Calculated properties

Pt (space group Fm-3m) by PBE -> average volume per atom 15.6 A^3/atom [experiment: volume 15.09 Å³/atom (diffraction)]
Nb$_{2}$NiCo$_{3}$ (space group P6$_{3}$/mmc) by WC -> density of states within about 0.4 eV of the Fermi energy 1.489 states/eV per atom
In$_{4}$Se$_{3}$S (space group P3m1) by PBEsol+D3 -> average volume per atom 27.5 A^3/atom
ScInN2 (space group C2/m) by PBEsol -> average volume per atom 11.9 A^3/atom
cadmium germanium diarsenide (space group Cm) by PET-OMAD-S (machine-learned potential) -> average volume per atom 25.7 A^3/atom
orthorhombic lanthanum scandium oxide (space group Pnma) by PBE -> calculated lowest direct bandgap 3.916 eV [experiment: band gap 6.0 eV (onset of optical conductivity)]
Hf$_{2}$SiGeTe$_{8}$ (space group Pmmm) by r2SCAN -> volumetric mass density 6.524 g cm⁻³, mean nearest-neighbour distance 2.797 Å, a-axis lattice constant 4.105 Å, length of lattice vector b 9.549 Å, lattice constant c 9.600 Å, mean bond length between the Hf site and its 6 nearest neighbours 2.832 Å
ZrTiSi$_{2}$ (space group Pmmm) by PET-OMat-S (machine-learned potential) -> average volume per atom 16.5 A^3/atom